Simulation summary

compound, space group, case, method, remark, theoretical bandgap energy [eV], experimental value
C54 niobium disilicide, -, -, DFT-HSE06, -, 0.00, "NbSi2 (P6222): band gap 0 eV (a metal, no gap)"
Mg2PbS3, "P-3m1, trigonal", (0001) plane strained biaxially by -1%, DFT-HSE06, -, 1.71, -
YHBrI, "R3m, rhombohedral", -, rVV10, -, 3.01, -
CoNiGe4, "R-3m, rhombohedral", under 7.5 GPa pressure, DFT-HSE06, -, 0.00, -
BaSrPdAl, R3m, -, HSEsol, -, 0.00, -
Ti6PtSn, Pm-3, -, DFT-PBEsol, -, 0.00, -
4H-SnS2, P63mc, -, DD-r2SCANH, -, 2.36, "band gap 2.22 eV (4-layer polytype, optical absorption)"
2H-tantalum diselenide, -, shear strain of +3.38% between the [1-100] and [0001] directions, DFT (LDA), -, 0.00, "unstrained TaSe2 (2H, P63/mmc): band gap 0 eV (a metal, no gap)"
germanium selenide, "Pnma, orthorhombic", with the lattice vectors of SnSe, LDA (VWN), -, 1.01, "unstrained GeSe (orthorhombic distorted rocksalt, Pnma): band gap 1.1 eV"
In3Al2P2Sb3, R3m, -, HSE03+SOC, -, 0.00, -
BaSr2PbSb2O, "I4mm, tetragonal", -, DFT-r2SCAN, -, 1.05, -
CaAl2C2, "P-3m1, trigonal", (0001) plane strained biaxially by -1.2%, PBE0, -, 2.28, -
Ti4AgAl3, "I4/mmm, tetragonal", -, HISS, -, 0.00, -
kesterite CZTSe, -, (100) plane strained biaxially by +0.5%, DFT-r2SCAN, doubtful: the gap is so narrow that the bands may be crossed or inverted, 0.07, unstrained Cu2ZnSnSe4 (I-4): band gap 1.0 eV (direct)
orthorhombic cadmium diphosphide, -, -1% axial strain in the [010] direction, DFT-HSE06, -, 2.08, unstrained CdP2 (phase not stated): band gap 2.02 eV
YIrSi3, "I4mm, tetragonal", -, PBEsol+SOC, -, 0.00, -
B3As2Sb, "Imm2, orthorhombic", +1.5% axial strain in the [010] direction, DD-r2SCANH, -, 1.32, -
Sc2ZnSnO6, "R3, rhombohedral", -, r2SCAN+D3(BJ), -, 3.81, -
Cs3KLi2P2, "Pm, monoclinic", shear strain of +2.25% between the [001] and [010] directions, DD-RSH-CAM, -, 2.00, -
Pb2S3, "R-3m, rhombohedral", -, rVV10, -, 0.00, -
monoclinic GeAs, C2/m, -, HSE06+D3(BJ), -, 0.94, "band gap 0.8 eV (monoclinic layered, single crystal, 77 K, scanning tunnelling spectroscopy)"
1T-platinum ditelluride, -, -1% axial strain in the [11-20] direction, r2SCAN+SOC, -, 0.00, "PtTe2 (1T monolayer, P-3m1): band gap 0.51 eV (monolayer, film, scanning tunneling spectroscopy)"
NiV, "Pm-3m, cubic", with the lattice vectors of MoV, DFT-HSE06, -, 0.00, -
Fr2Tl2I3Br, "Pm, monoclinic", -, DD-r2SCANH, -, 4.58, -
HgHfF6, "Fm-3m, cubic", -, LDA (VWN), -, 3.51, -
MgPt2In, "I4/mmm, tetragonal", (001) plane strained biaxially by -1.5%, DFT-HSE06, -, 0.00, -
Rb2K2SeS, "Pmn2_1, orthorhombic", -, mBEEF, -, 2.95, -
V6NiPt, Pm-3, -, DFT-r2SCAN, -, 0.00, -
ordered Mg0.5Hg0.5Se, "I-42d, tetragonal", +1% axial strain in the [001] direction, DD-r2SCANH, -, 2.02, -
ordered AlP0.6Sb0.4, "R3m, rhombohedral", (10-10) plane strained biaxially by -3%, PBEsol+D3(BJ), -, 0.00, -
Cs2HgGeSe4, "I-4, tetragonal", -, DFT-HSE06, -, 1.92, -
Ag2HgGeS3Te, Cm, +3% biaxial strain in the (001) plane, evGW0@r2SCAN, doubtful, 0.57, -